## cubic TiIr7 (Fm-3m), +2% isotropic strain within the (001) plane
HSE06 results
remark: without LO-TO splitting
highest zone-center phonon frequency: 206 cm⁻¹

## monoclinic ordered PbSe0.5S0.5 (C2/m)
PET-OMat-S (machine-learned potential) results
remark: without LO-TO splitting
highest zone-center phonon frequency: 193 cm⁻¹

## orthorhombic Zr2NbCo2 (Immm), +1.2% isotropic strain within the (001) plane
r2SCAN results
remark: without LO-TO splitting
highest zone-center phonon frequency: 236 cm⁻¹

## gamma-magnesium orthogermanate, uniaxial strain ∥ [001]: -3%
vdW-DF2 results
remark: without LO-TO splitting
highest zone-center phonon frequency: 691 cm⁻¹
expt.: unstrained Mg2GeO4 (Fd-3m): highest zone-centre phonon = 777 cm⁻¹ (powder, Raman)

## rhombohedral SrPtCuZn (R3m), uniaxial strain ∥ [1-100]: +1.6%
PET-OMat-S (machine-learned potential) results
remark: without LO-TO splitting
highest zone-center phonon frequency: 211 cm⁻¹

## tetragonal La3Zn2Ga (P4/mmm), +0.75% isotropic strain within the (100) plane
HSE06 results
remark: without LO-TO splitting
highest zone-center phonon frequency: 118 cm⁻¹

## orthorhombic AgCNS (Pnnm), -1.5% isotropic strain within the (001) plane
PBEsol results
remark: without LO-TO splitting
highest zone-center phonon frequency: 2142 cm⁻¹
expt.: unstrained AgCNS (C2/c): highest zone-centre phonon = 2150 cm⁻¹ (powder, Raman)

## Sc6Cu4AlIn (I4/mmm)
PBEsol results
remark: without LO-TO splitting
highest zone-center phonon frequency: 273 cm⁻¹

## CdZnHg2STe3 (Amm2), -2.4% biaxial strain in the (001) plane
PET-OMat-S (machine-learned potential) results
remark: without LO-TO splitting
highest zone-center phonon frequency: 220 cm⁻¹

## tetragonal V2In (I4/mmm), -3% isotropic strain within the (001) plane
r2SCAN results
remark: without LO-TO splitting
highest zone-center phonon frequency: 311 cm⁻¹

## tetragonal Ir4NbV3 (I4/mmm)
HSE06 results
remark: without LO-TO splitting
highest zone-center phonon frequency: 269 cm⁻¹

## C49 TiSi2 (Cmcm), +2% biaxial strain in the (100) plane, other dimensions held
PBEsol results
remark: without LO-TO splitting
highest zone-center phonon frequency: 441 cm⁻¹

## Cu2GeTe3 (Imm2)
PBEsol results
remark: without LO-TO splitting
highest zone-center phonon frequency: 217 cm⁻¹

## rhombohedral Zn2ScAl3O8 (R-3m)
PBEsol results
remark: without LO-TO splitting
highest zone-center phonon frequency: 708 cm⁻¹

## orthorhombic Ta5Al (Cmmm)
EAM (force field) results
remark: doubtful: it relaxed to a cell whose proportions differ from the given one's by over 8%; without LO-TO splitting
highest zone-center phonon frequency: 259 cm⁻¹

## tetragonal PdCo8 (I4/mmm), +2% isotropic strain within the (001) plane
PBEsol results
remark: without LO-TO splitting
highest zone-center phonon frequency: 271 cm⁻¹

## orthorhombic MgHfZnGa (Pmmm), +0.75% isotropic strain within the (010) plane
MACE-MPA-0 (machine-learned potential) results
remark: without LO-TO splitting
highest zone-center phonon frequency: 251 cm⁻¹

## trigonal Hg3Zn3SeTe5 (P3m1), at a pressure of 1.5 GPa
PBEsol results
remark: without LO-TO splitting
highest zone-center phonon frequency: 223 cm⁻¹

## tetragonal Pt8Sn (I4/mmm)
PBEsol results
remark: without LO-TO splitting
highest zone-center phonon frequency: 180 cm⁻¹

## monoclinic Sr2CrNbO6 (C2/m), at a pressure of 4 GPa
PBEsol results
remark: not the ground state; without LO-TO splitting
highest zone-center phonon frequency: 825 cm⁻¹

## rock-salt cadmium(II) sulfide, +1% isotropic strain within the (110) plane
LDA results
remark: without LO-TO splitting
highest zone-center phonon frequency: 147 cm⁻¹
expt.: CdS (F-43m): highest zone-centre phonon = 246 cm⁻¹ (film, 4.1 nm, 100 K, in situ resonant Raman)

## orthorhombic ordered BaS0.2Se0.8 (Immm)
r2SCAN results
remark: without LO-TO splitting
highest zone-center phonon frequency: 194 cm⁻¹

## wurtzite boron nitride
MACE-MPA-0+D3(BJ) (machine-learned potential) results
remark: without LO-TO splitting
highest zone-center phonon frequency: 1096 cm⁻¹
expt.: BN (hexagonal, AA' stacking, P63/mmc): highest zone-centre phonon = 1366 cm⁻¹ (Raman spectroscopy)

## PbO (P63mc)
vdW-DF2 results
remark: without LO-TO splitting
highest zone-center phonon frequency: 432 cm⁻¹